Experimentally, GeMg2 (Fm-3m) has a band gap of 0.57 eV. At the HSE06 with spin-orbit coupling level, antifluorite GeMg2 (space group Fm-3m, cubic) (r²SCAN-relaxed geometry) shows a calculated band gap E_g of 0.44 eV. Experimentally, GdScS3 (Pnma) has a = 7.036, b = 9.457, c = 6.383 Å (diffraction, on the paper's own axes). At the r²SCAN level, GdScS3 (space group Pnma) shows a unit-cell edge length a of 7.066 Å, a unit cell dimension b of 9.537 Å and a c-axis lattice parameter of 6.427 Å.